Compound & Space group & Theory & Volume [Å^3/atom] & expt. \\
\hline
Rb$_4$Au$_7$Sn$_2$ intermetallic & R-3m & WC & 30.1 & volume = 29.88 Å³/atom (diffraction) \\